Calculated properties

Q: What does PBE+D3(BJ) give for Sn₂S₂SeTe [P3m1] (remark: doubtful)?
A: The mean atomic volume is 25 Å³ per atom.

Task: estimate the PBEsol result for PtW₂Ge₅ [P4/mmm].
Answer: mean atomic volume 16 Å³ per atom

Task: estimate the PBE result for Ti [Im-3m].
Answer: mean atomic volume 17 Å³ per atom
In experiments on it, the volume is 17.68 Å³/atom (298 K, diffraction).

Q: What does PBE+rVV10L give for wurtzite InP (biaxial ε∥ = -3%, (11-20) plane)?
A: The mean atomic volume is 25 Å³ per atom.
In experiments on unstrained InP (F-43m), the volume is 25.27 Å³/atom (diffraction).

Q: What does rev-vdW-DF2 give for bct Sn [I4/mmm]?
A: The mean atomic volume is 28 Å³ per atom.
In experiments on Sn (I4/mmm), the volume is 29.51 Å³/atom (diffraction).

Task: estimate the PBEsol result for ZnLiH₂ [P4/mmm].
Answer: mean atomic volume 9 Å³ per atom

Q: What does PBE give for SnPb₆Te₇ [R-3]?
A: The mean atomic volume is 35 Å³ per atom.

Task: estimate the PET-OMat-S (machine-learned potential) result for SnPbSTe [P4/mmm].
Answer: mean atomic volume 30 Å³ per atom

Q: What does PBE give for Pt₇Co₆Fe [P4/mmm] (biaxial ε∥ = -1.5%, (001) plane)?
A: The mean atomic volume is 13 Å³ per atom.

Task: estimate the PBE result for CuF [P63mc].
Answer: mean atomic volume 12 Å³ per atom

Q: What does PBE+U give for VCuRb₂O₄ [Cmc2₁]?
A: The mean atomic volume is 18 Å³ per atom.

Task: estimate the LDA result for rhombohedral KAsF₆.
Answer: mean atomic volume 12 Å³ per atom
Experimentally, KAsF6 (R-3) has a volume of 14.17 Å³/atom (291 K, diffraction).

Q: What does MACE-MPA-0 (machine-learned potential) give for InScY₂N₄ [R3m] (under an applied pressure of 8 GPa)?
A: The mean atomic volume is 13 Å³ per atom.

Task: estimate the PET-OMat-S (machine-learned potential) result for MgCaOS [R3m].
Answer: mean atomic volume 16 Å³ per atom

Q: What does PBEsol give for TiSn3Se8 [Cmmm] (at 1 GPa) (remark: doubtful: the cells may differ in a second way, such as a distortion that only some of them made, so their differences needn't come from the stated change)?
A: The mean atomic volume is 24 Å³ per atom.

Task: estimate the GFN1-xTB (tight binding) result for Ti2NbVN4 [C2/m] (+2.4% biaxial strain in the (001) plane).
Answer: mean atomic volume 8 Å³ per atom